compound  symmetry  case  theory  remark  result  observed
hcp osmium  -  -  DFT (PBE)  -  magnetization M 0.00 μB per atom  -
BiF5  P4/nbm  -  r2SCAN+rVV10  -  E$_{f}$ -1.76 eV per atom  -
TiTcO4  C2/m  -  r2SCAN+U  -  cell volume per atom 10.7 Å³/atom  -
matlockite-type lanthanum oxychloride  -  -  hybrid DFT (HSE06)  -  theoretical direct gap E$_{g}$^dir 5.65 eV  -
hexagonal CaGaSi  P6$_{3}$/mmc  -  DFT (r2SCAN)  -  G 44 GPa; tensile modulus 106 GPa  -
orthorhombic Na$_{2}$BeSi$_{3}$  Pmma  -  r2SCAN+rVV10  -  E$_{f}$ 0.01 eV per atom  -
trigonal magnesium thiogallate (MgGa$_{2}$S$_{4}$)  P$\bar{3}$m1  -  DFT (r2SCAN)  -  high-frequency dielectric constant ε$_{∞}$ (r2SCAN) 5.18  -
orthorhombic CaAu$_{2}$  Imma  -  DFT (PBE)  -  E$_{f}$ -0.72 eV per atom  -
MgTiS2  R-3m  -  DFT (r2SCAN)  -  theoretical direct gap E$_{g}$^dir 0.23 eV  -
Na3Fe2N4  P-1  -  DFT (r2SCAN)  -  G 32 GPa; tensile modulus 82 GPa  -
rhombohedral NaZn$_{2}$AlSe$_{4}$  R$\bar{3}$m  -  r2SCAN+rVV10  -  magnetization M 0.00 μB per atom  -
tetragonal K$_{4}$RhO$_{4}$  I4/m  compare: mixture  DFT (PBEsol)  -  PBEsol equilibrium volume 17.99 Å³/atom; energy of formation ΔE$_{f}$ (GGA-PBEsol) -1.195 eV per atom; highest PBEsol on-site magnetic moment 1.23 μ_B  -
orthorhombic NaZnGeF$_{7}$  Ima2  -  hybrid DFT (HSE06)  -  theoretical energy gap 6.92 eV  -
tetragonal (PH$_{4}$)(HF$_{2}$)  P$\bar{4}$2$_{1}$m  compare: mixture  PBE against the same mixture  -  ΔE$_{PBE}$ vs. competing-phase mixture 15 meV atom⁻¹  -
triclinic C$_{2}$NS$_{2}$Cl$_{3}$  P$\bar{1}$  -  r2SCAN+D3  -  density 2.17 g/cc  -
arsenopyrite-type RuSbTe  P21/c  -  DFT (r2SCAN)  -  E$_{f}$ -0.38 eV per atom  -
trigonal Ce$_{3}$AcTe$_{2}$F$_{8}$  P3m1  -  r2SCAN+U  the magnetic order is undecided  magnetization M 0.21 μB per atom  -
trigonal FeZrCl$_{6}$  P$\bar{3}$1c  -  r2SCAN+rVV10  -  maximum on-site magnetic moment 3.54 μ_B; volume magnetization μ$_{0M}$ 0.00 T; energy change from FM to the most stable non-FM ordering -1 meV per magnetic atom  -
orthorhombic CaCuIn$_{2}$  Cmcm  -  DFT (PBE)  -  cell volume per atom 22.8 Å³/atom  volume = 22.09 Å³/atom (diffraction)
tetragonal KCaP  P4/nmm  -  DFT (PBE)  -  E$_{f}$ -0.81 eV per atom  -
monoclinic rubidium hexafluoroscandate (Rb$_{3}$ScF$_{6}$)  P2$_{1}$/c  -  DFT (r2SCAN)  -  magnetization M 0.00 μB per atom  -
La2SiO4(CN2)  P21/c  -  DFT (r2SCAN)  -  magnetization M 0.00 μB per atom  -
CdNi(CN)2  P31m  -  DFT (r2SCAN)  -  cell volume per atom 13.8 Å³/atom  -
triclinic YCrVO$_{7}$  P1  element: Li  r2SCAN+U  -  average Li intercalation voltage 3.31 V; specific capacity Q at full Li insertion 86 mAh/g  -